La2FeIr4Ge3 (P-4m2); mBEEF (remark: not the ground state); density of states within about 0.2 eV of the Fermi energy 0.591 states/eV per atom; spin polarisation near the Fermi level -24.36 %; highest spin magnetic moment among all atomic sites 2.832 μB
Si2Ge3 (#160), at 1.5 GPa; PET-OMAD-S (machine-learned potential); mean atomic volume 21 Å^3/atom
FeScBC (#129); MACE-MPA-0 (machine-learned potential); formation energy -0.4 eV per atom
cubic TiSrO3; GW (G0W0@PBE); calculated lowest direct bandgap 3.676 eV; vs expt.: smallest direct gap = 3.75 eV (perovskite, ellipsometry)
Al6RhNiW4 (#164); DFT-PBEsol; density of states within about 0.4 eV of the Fermi energy 0.379 states/eV per atom
β-O (R-3m); r2SCAN+D3(BJ); highest spin magnetic moment among all atomic sites 0.660 μB
GaTaTiC (#164); DFT-r2SCAN; density 9.256 g/cc; mean nearest-neighbour distance 2.308 Å; cell length a 3.089 Å; c 13.48 Å; average Ti-site bond length (3 nearest neighbors) 2.118 Å
Co8P8Te5Se3 (P1), -3% biaxial strain in the (001) plane; evGW0@r2SCAN; calculated energy gap 1.2 eV
GaPd2Mn (#139); MACE-MPA-0 (machine-learned potential); formation energy -0.5 eV per atom; vs expt.: GaPd2Mn (L21, Fm-3m): formation enthalpy = -0.565 eV/atom
Sn2SeTe, 2D form, +2% biaxial strain in its plane; vdW-DF3-opt2; calculated lowest direct bandgap 1.061 eV
V6Ni3Pt (Amm2), at 8 GPa; DFT-r2SCAN; density of states within about 0.2 eV of the Fermi energy 0.892 states/eV per atom
IrNiZr4Ge2Si2 (#8); PET-OMat-S (machine-learned potential); formation energy -0.9 eV per atom